Q: What does vdW-DF-cx give for Pb<sub>4</sub>SSe<sub>3</sub> (space group Pmm2, No. 25) (remark: doubtful)?
A: The hole eff. mass (directional harmonic avg.) is 0.122 mₑ.

Task: estimate the r²SCAN+rVV10 result for lithium tetrabromoaluminate (LiAlBr₄) (space group P4̄m2, #115).
Answer: hole eff. mass (directional harmonic avg.) 0.757 mₑ

In the lab, unstrained ZnO (P63mc) shows a volume of 11.90 Å³/atom (298 K, diffraction).
Q: What does GGA-PBE give for B1 ZnO (-2% biaxial strain in the (111) plane)?
A: The volume is 10.0 Å^3/atom.

Q: What does GGA-PBEsol give for tapiolite-(Mn) (MnTa<sub>2</sub>O<sub>6</sub>)?
A: The ΔE<sub>f</sub> is -2.60 eV per atom.

Task: estimate the GFN1-xTB (tight binding) result for Mo₃ReS₈ (space group Pmm2) (+1% (010) biaxial strain) (remark: doubtful: it relaxed to a cell whose proportions differ from the given one's by over 8%).
Answer: volume 18.0 Å^3/atom

Task: estimate the HSE result for Cd<sub>2</sub>SeTe (space group P3m1, No. 156) (-3% uniaxial strain along [1-100]).
Answer: computed band gap 0.68 eV

Task: estimate the optB88-vdW result for PtNiAl<sub>2</sub> (space group P4/mmm, No. 123).
Answer: lowest zone-centre optic mode frequency (negative when imaginary) 91.74 cm-1

When BN (F-43m) is measured, the band gap is 6.4 eV (zincblende, 300 K, indirect).
Task: estimate the GW (G0W0 from PBE) result for BN (space group F-43m, No. 216).
Answer: computed band gap 6.06 eV

Task: estimate the r²SCAN result for InAuO (space group Cmme, No. 67) (at 12 GPa).
Answer: volume 16.9 Å^3/atom

Q: What does PBE+D3 give for MgHgS<sub>2</sub> (space group R3m, No. 160) (-2.4% uniaxial strain along [11-20])?
A: The elastic strain energy is 1.829 meV atom⁻¹ and the longitudinal stress in uniaxial tension (+) or compression (−) is -1.003 GPa.

Q: What does GGA-PBEsol give for Ca<sub>3</sub>ZnSe<sub>4</sub> (space group Pm-3m, No. 221)?
A: The B<sub>0</sub> is 55 GPa.

Task: estimate the HSE06@PBE result for Ge<sub>5</sub>Si<sub>7</sub> (space group P3m1, No. 156).
Answer: computed band gap 0.79 eV